crystal, symmetry, system, functional, remark, result, experiment
Ga3Pt2Sr, P6/mmm, -, r2SCAN, -, V/N 18.8 Å³ per atom, -
BaBrO6RbSr, R3m, -, evGW0@r2SCAN, -, calculated E_gap 3.84 eV, -
ordered AlP0.2As0.2Sb0.6, R3m, -, HSE06, -, V/N 26.1 Å³ per atom, -
CoBiS, Pmn21, -, r2SCAN+SOC, -, calculated E_gap 0.00 eV, -
AgPdCuSn, I-4m2, -, r2SCAN, -, intrinsic resistivity at 300 K 10.5 uOhm cm, -
Ba2PbS3SrTe, Pm, -, r2SCAN, doubtful, directionally averaged hole effective mass (harmonic mean) 0.689 m₀, -
LaLuCu2O2Se2, P4mm, -, r2SCAN+D4, -, calculated E_gap 1.53 eV, -
ordered Sc0.5In0.5N, C2/m, -, PET-OMat-S (machine-learned potential), without LO-TO splitting, maximum zone-center phonon frequency (no LO-TO splitting) 564 cm⁻¹, -
ordered Cd0.75Zn0.25S0.25Te0.75, Amm2, -, Stillinger-Weber (force field), -, G_Hill 22.19 GPa; E_VRH 58.03 GPa; Poisson's ratio (Voigt–Reuss–Hill average) 0.307; polycrystalline P-wave velocity 3.751 km/s; v_t (polycrystal) 1.978 km/s; Debye temperature from elastic constants 212.1 K, -
O6SrTa2, P4/mmm, -, PBEsol, -, formation energy -3.10 eV per atom, -
ordered Mg0.5Zn0.5S0.75Te0.25, P3m1, -, PBEsol, without LO-TO splitting, maximum zone-center phonon frequency (no LO-TO splitting) 387 cm⁻¹, -
RbLuTe2, R-3m, -, r2SCAN, -, directionally averaged hole effective mass (harmonic mean) 0.337 m₀, -
AlNbO4, F-43m, -, SevenNet-0+D3(BJ) (machine-learned potential), -, lowest q = 0 optical phonon frequency ν_opt (minus sign if imaginary) 26.10 cm⁻¹, -
C2TiW2, Immm, -, PBEsol, -, V/N 11.5 Å³ per atom, -
AsP2S3Sc6, C2/m, -, TPSS, doubtful: it includes the strain energy of another functional's geometry, formation energy referenced to the R-3m phases of Sc2AsS and Sc2PS 1.768 meV atom⁻¹, -
AlCaGa3O7, P1, "ε_[010] = -1%, uniaxial", HSE06, -, first-shell O bond distance (max.) 1.888 Å; average transverse strain 0.364 %, -
ordered In0.2Al0.8Sb, Imm2, "+3% biaxial strain parallel to (001), zero out-of-plane strain", r2SCAN, doubtful, average electronic part of the relative permittivity 11.60; static refractive index n(0) averaged over directions 3.405, -
TiRu2Al3, Pm, -, r2SCAN, -, mass density 6.243 g/cm3; mean NN distance 2.529 Å; unit cell dimension a 4.327 Å; b lattice parameter 3.103 Å; lattice parameter c 6.799 Å; conventional unit-cell parameter β 105.4 deg, -
delafossite AgGaO2, R-3m, +4.5% [11-20]/[0001] shear strain, PBEsol+D3(BJ), -, strain energy E_s 0.986 meV atom⁻¹; shear stress 0.602 GPa, -
CuNb2Ru, Fm-3m, -, HSE06, -, formation energy 0.01 eV per atom, -
NbNi6Ga, P-6m2, -, r2SCAN, -, V/N 11.6 Å³ per atom, -
MgSe3Zn2, Cmc2_1, -, HSE06, -, calculated E_gap 2.87 eV, -
ordered NaBeAs0.25P0.75, I4mm, -, PBEsol, -, polycrystalline P-wave velocity 6.230 km/s; v_t (polycrystal) 3.768 km/s; Debye temperature from elastic constants 492.8 K, -
F6NiSr, R-3m, -, HSE06, without LO-TO splitting, maximum zone-center phonon frequency (no LO-TO splitting) 645 cm⁻¹, -
Ta2CO, P3m1, -, PBEsol, -, V/N 13.4 Å³ per atom, -
Pt2SSe5W, P3m1, -, MS0, -, calculated E_gap 0.00 eV, -
NbAlC, P4/nmm, -, r2SCAN, -, density of electronic states g(E) within roughly 0.2 eV on either side of the Fermi level 0.439 states/eV per atom; isotropically averaged Drude plasma energy 6.151 eV; basal-plane Drude plasma energy ħω_p 6.740 eV; free-carrier plasma energy in the c direction 4.758 eV; (ρλ)_avg over directions 9.313 10⁻¹⁶ Ω m²; basal-plane resistivity scaling figure of merit (ρ_0λ) 7.922 10⁻¹⁶ Ω m², -
AgMgSr4, P4/mmm, -, HSE06, -, calculated E_gap 0.00 eV, -
Pd5V2Zn, I4/mmm, -, r2SCAN, -, formation energy -0.30 eV per atom, -
BeGeN2, I-42d, +1.6% (100) biaxial strain, DSH, -, calculated E_gap 4.79 eV, "unstrained BeGeN2 (Pmc21): band gap = 4.9 eV (powder, diffuse reflectance)"
YSc3Al2N6, P2/m, -, r2SCAN+SOC, -, directionally averaged hole effective mass (harmonic mean) 0.351 m₀, -
RbAuO2, C2/m, -, PBEsol, -, calculated minimum vertical band gap 1.564 eV, -